{"formula": "YCo3GeB", "sg": "No. 191", "xc": "PBEsol+DMFT at 600 K with a fixed double counting, paramagnetic", "DMFT gap in the paramagnetic phase [eV]": 0.0, "correlation-induced mass enhancement calculated with DMFT": 1.32, "DMFT-calculated electronic heat capacity coefficient per f.u. [mJ/(mol K²)]": 8.8, "largest single-axis instantaneous local moment from dynamical mean-field theory [μ_B]": 1.40, "largest long-lived local moment along one axis in paramagnetic DMFT [μ_B]": 0.11}
{"formula": "FeSi-type ruthenium monosilicide", "sg": "No. 198", "observed": "band gap = 0.31 eV (activated resistivity)", "xc": "QSGW", "QSGW direct band gap [eV]": 0.53}